Computed values

Calculations on cubic BaSnO3 (Pm-3m) with WC yield a calculated band gap of 0.39 eV. In experiments on it, the band gap is 2.99 eV (cubic perovskite, single crystal, 300 K, optical absorption).
Calculations on a sheet of Sb2Se3 (two layers, turned 180°, Se over Se) with PBE0@PBE yield a calculated band gap of 1.19 eV.
Calculations on ordered MoS1.5Se0.5 (P3m1) with HSE06@PBE yield a calculated band gap of 1.17 eV. Experiment gives MoS1.5Se0.5 (alloy, P63/mmc) an optical gap of 1.79 eV (1 layer, photoluminescence).
With DFT-PBEsol, we obtain for NbMoSe4 (P-6m2) a calculated band gap of 0.00 eV.
With DFT-HSE06, we obtain for a two-dimensional structure of WSSe (two layers, parallel, S over a hollow) a calculated band gap of 1.54 eV.
With DFT-PBEsol, we obtain for In4AsPSb2 (P2221) (2 + 2 superlattice) a calculated band gap of 0.00 eV.
With AM05, we obtain for ordered CsI0.5Br0.5 (P4/mmm) (1 + 1 superlattice) a calculated band gap of 3.87 eV.
With DFT-HSE06, we obtain for ordered CdTe0.25S0.25Se0.5 (P3m1) (1 + 1 superlattice) a calculated band gap of 0.60 eV.
With DFT-HSE06, we obtain for a two-dimensional structure of CrSe2 a calculated band gap of 0.00 eV.
Calculations on WMoSeSTe2 (P3m1) (2 + 2 superlattice) with HSE06@PBE yield a calculated band gap of 0.74 eV.
Calculations on ordered W0.5Mo0.5STe (P3m1) with r2SCAN+rVV10 yield a calculated band gap of 0.63 eV.
Calculations on Sc2ZrAs2Se2 (Pmmm) with AM05 yield a calculated band gap of 0.00 eV.